According to DFT (r2SCAN), tetragonal TiNb3CN3 (space group P4/mmm, tetragonal) (under biaxial strain of -2% in the (001) plane) (remark: doubtful) has a ΔE vs. the undeformed cell of 19.70 meV per atom. According to PBE+D3, hexagonal BaS (barium monosulfide) (space group P6_3/mmc, hexagonal) (+2.4% [1-100] uniaxial strain, lateral dimensions fixed) (remark: without LO-TO splitting) has a highest-frequency Γ mode without LO–TO splitting of 224 1/cm. In the lab, unstrained BaS (Fm-3m) shows a highest zone-centre phonon of 150 cm⁻¹ (infrared reflection TO mode).